trigonal Ga3AsSb2 (P-3m1) by PET-MAD-S 1.6 (machine-learned potential) → atomic volume 22.0 Å^3/atom
hexagonal RaO (P63/mmc) by PBEsol → atomic volume 21.9 Å^3/atom
rock-salt TiN by BEEF-vdW → atomic volume 9.6 Å^3/atom; vs experimental value: volume = 9.51 Å³/atom (diffraction)
orthorhombic CuSn4 (Ccce) by r2SCAN+D3(BJ)+SOC → atomic volume 23.4 Å^3/atom